GGA-PBE run on PdFe (space group Pm-3m), at 7.5 GPa finished: average volume per atom = 13.6 Å³/atom
PET-OMAD-S (machine-learned potential) run on NZP-type CaTi4P6O24, uniaxially strained by +2.25% along [0001] finished: average volume per atom = 13.0 Å³/atom
CHGNet 0.3.0 (machine-learned potential) run on Ca1 Ge1 H2 O4 (space group I-42d) finished: average volume per atom = 10.5 Å³/atom
PET-MAD-S 1.6 (machine-learned potential) run on cubic SrF2, under 8 GPa pressure finished: average volume per atom = 14.8 Å³/atom [measured: SrF2 (Fm-3m) at ambient pressure: volume = 15.54 Å³/atom (diffraction)]
GGA-PBE run on Ba1 Hf1 O6 Sr1 Ti1 (space group Pmmm), uniaxially strained by -0.75% along [001] finished: average volume per atom = 13.6 Å³/atom
MACE-MPA-0 (machine-learned potential) run on HfTi5N6 (space group P-6m2) finished: average volume per atom = 9.8 Å³/atom
GGA-PBEsol run on Ba2ScTaO6 (space group Pmm2), -3% uniaxial strain along [100] finished: average volume per atom = 13.6 Å³/atom
PET-OMat-S (machine-learned potential) run on HfMoN2 (space group P-3m1), +1.6% biaxial strain in the (10-10) plane finished: average volume per atom = 11.2 Å³/atom